Calculations on Ti2V2Mn in I4/mmm with DFT (PBEsol) yield a cell parameter a of 3.012 angstrom, a c of 15.00 angstrom, a D_calc of 6.164 g cm⁻³, a mean NN distance of 2.509 angstrom and a mean V–neighbor distance (14 nearest neighbors) of 2.779 angstrom.
Calculations on Ba2CdSe2F2 in P-4m2 with DFT (r2SCAN) yield a cell parameter a of 4.290 angstrom, a c of 9.552 angstrom, a D_calc of 5.507 g cm⁻³ and a mean NN distance of 2.664 angstrom.
With DFT (r2SCAN), we obtain for RuSn2 in I4/mcm a cell parameter a of 6.379 angstrom, a c of 5.771 angstrom, a D_calc of 9.572 g cm⁻³ and a mean NN distance of 2.790 angstrom. As measured, it has a = 6.389, c = 5.693 Å (diffraction).
With DFT (r2SCAN), we obtain for YZn5 in P6/mmm a cell parameter a of 5.268 angstrom, a c of 4.131 angstrom, a D_calc of 6.955 g cm⁻³ and a mean NN distance of 2.644 angstrom. As measured, YZn5 (P6/mmm) has a = 5.185, c = 4.382 Å (diffraction).
Calculations on NaAg2InCl6 in R3 (ε_biax = -3% in the (0001) plane) with DFT (r2SCAN) yield a cell parameter a of 6.605 angstrom, a c of 18.90 angstrom, a D_calc of 3.952 g cm⁻³, a mean NN distance of 2.573 angstrom, a minimum first-shell distance around Cl of 2.523 angstrom and a longest center-to-vertex distance in the Cl coordination polyhedron of 2.883 angstrom.
Calculations on Zr2CuAs4 in P-4m2 with DFT (r2SCAN) yield a cell parameter a of 3.766 angstrom, a c of 9.146 angstrom, a D_calc of 6.987 g cm⁻³, a mean NN distance of 2.594 angstrom, a minimum first-shell distance around Cu of 2.388 angstrom and a longest center-to-vertex distance in the Cu coordination polyhedron of 2.388 angstrom.
Calculations on CoMn in Pm-3m with DFT (r2SCAN) yield a cell parameter a of 2.841 angstrom, a D_calc of 8.246 g cm⁻³, a mean NN distance of 2.460 angstrom and a mean Co–neighbor distance (8 nearest neighbors) of 2.460 angstrom.
Calculations on PdSe2 in P21/c with DFT (PBEsol) (remark: doubtful: the cell's symmetry or starting geometry may have kept it from a lower structure) yield a cell parameter a of 4.086 angstrom, a unit cell dimension b of 5.788 angstrom, a c of 5.916 angstrom, a D_calc of 7.077 g cm⁻³, a mean NN distance of 2.440 angstrom and a β angle of the conventional unit cell of 117.6 degrees. Experiment gives PdSe2 (distorted pyrite-type orthorhombic, Pbca) a density of 6.77 g/cm³.
Calculations on Ag2CuAsTe4 in I-4 with DFT (r2SCAN) yield a cell parameter a of 6.321 angstrom, a c of 11.90 angstrom, a D_calc of 6.040 g cm⁻³, a mean NN distance of 2.615 angstrom, a minimum first-shell distance around As of 2.658 angstrom and a longest center-to-vertex distance in the As coordination polyhedron of 2.658 angstrom.
Calculations on ZrPt2S2Se4 in P3m1 with r2SCAN+D3(BJ) yield a cell parameter a of 3.688 angstrom, a c of 16.51 angstrom, a D_calc of 7.357 g cm⁻³ and a mean NN distance of 2.518 angstrom.
With DFT (r2SCAN), we obtain for BaCaBeSb2 in Cmc21 (ε_biax = -0.8% in the (100) plane) a cell parameter a of 4.581 angstrom, a unit cell dimension b of 17.84 angstrom, a c of 7.299 angstrom, a D_calc of 4.788 g cm⁻³, a mean NN distance of 2.908 angstrom and a minimum first-shell distance around Sb of 2.672 angstrom.
Calculations on TiAg2 in P6/mmm with DFT (r2SCAN) yield a cell parameter a of 4.656 angstrom, a c of 2.705 angstrom, a D_calc of 8.617 g cm⁻³, a mean NN distance of 2.694 angstrom and a mean Ag–neighbor distance (11 nearest neighbors) of 2.867 angstrom.